Calculated properties

pyrochlore lutetium titanate in Fd-3m, cubic / DFT (r2SCAN) / calculated lowest direct bandgap: 3.13 eV
Cs2La2Ti3O10 in I4/mmm / r²SCAN+U / G-modulus: 47 GPa / Young's modulus E: 114 GPa
Ta$_{3}$SbSe$_{3}$ in P6$_{3}$/m, hexagonal / r²SCAN+rVV10 / ΔH$_{f}$: -0.60 eV atom⁻¹
Mg8TiCd8Sn15P32 in P-4 / HSEsol / magnetic moment: 0.00 μB/atom
RaBa$_{14}$Bi$_{6}$In$_{6}$UO$_{42}$ in R-3, rhombohedral / r²SCANh / density: 7.62 g/cc / decomposition energy ΔE$_{d}$ (compound minus competing phases): 29 meV/atom
ditellurium pentoxide in P2$_{1}$, monoclinic / r²SCANh / volume: 14.1 Å³ per atom [observed: volume = 13.85 Å³/atom (diffraction)]
Zr$_{30}$In$_{5}$BBi$_{18}$ in P-31m, trigonal, (10-11) surface plane / DFT (r2SCAN) / surface energy σ: 1.19 J/m^2
Zr$_{5}$TiNi$_{6}$BAs$_{5}$ in P2$_{1}$/m, monoclinic / DFT (r2SCAN) / magnetic moment: 0.00 μB/atom
Ba$_{2}$LuBO$_{2}$N$_{2}$ in C2/m, monoclinic / DFT (r2SCAN) / volume: 16.7 Å³ per atom
Ba$_{2}$Nb$_{2}$O$_{7}$ in Cmc2$_{1}$, orthorhombic / DFT (PBEsol) / calculated electronic band gap: 2.68 eV
In$_{8}$Ga$_{16}$AsN$_{23}$ in Pm, monoclinic / HSEsol / magnetic moment: 0.00 μB/atom
Ca$_{3}$(BO$_{3}$)P in P6$_{3}$/mmc, hexagonal / DFT (r2SCAN) / G-modulus: 49 GPa / Young's modulus E: 119 GPa
Gd$_{3}$O(CO$_{3}$)$_{3}$(OH) in P31c, trigonal / DFT (r2SCAN) / G-modulus: 36 GPa / Young's modulus E: 96 GPa
NaCa$_{3}$GaAs$_{2}$Te$_{2}$ in P2$_{1}$/c, monoclinic / r²SCAN+rVV10 / ΔH$_{f}$: -1.31 eV atom⁻¹
Sr2Mo6O(OH)2S5 in P21/m / DFT (PBEsol) / volume: 18.0 Å³ per atom
Ti$_{9}$H$_{2}$ in R3m, rhombohedral, (0001) surface plane / DFT (r2SCAN) / surface energy σ: 0.85 J/m^2
Zn$_{2}$Ti$_{3}$Ta$_{2}$O$_{13}$ in P-1, triclinic / DFT (r2SCAN) / density: 6.38 g/cc / decomposition energy ΔE$_{d}$ (compound minus competing phases): 44 meV/atom / cohesive energy: 6.37 eV atom⁻¹
Fe17Pt2 in I4/mmm / DFT (r2SCAN) / G-modulus: 61 GPa / Young's modulus E: 165 GPa
ScMoGe in Pnma / DFT (PBEsol) / bulk resistivity at room temperature: 32.1 μΩ cm
Li$_{4}$MgPd$_{4}$Al in Cmmm, orthorhombic, (010) surface plane, sites: 2 / RPA, on RPBE's structures / RPA adsorption energy of H: -0.35 eV / ΔE$_{ads}$ of CO at the RPA level: -0.16 eV / RPA adsorption energy of H relative to that of CO: -0.19 eV
Bi$_{2}$Zr$_{6}$O$_{15}$ in Pc, monoclinic / hybrid DFT (HSE06) / calculated electronic band gap: 3.26 eV
Cs3BiV2O8 in P-3m1, (0001) surface / DFT (r2SCAN) / ionization energy: 5.46 eV
ScZrFe$_{3}$Al in P6$_{3}$mc, hexagonal / DFT (r2SCAN) / magnetic moment: 0.00 μB/atom
Li10Mg2O7 in C2/m, (11-1) surface / DFT (r2SCAN) (remark: on (11−1), next to Li and O) / energy barrier for dissociating gaseous H$_{2}$ on the surface (r²SCAN): 0.24 eV / r2SCAN H$_{2}$* dissociation barrier: 0.34 eV / r2SCAN transition-state energy for H$_{2}$ dissociation: 0.24 eV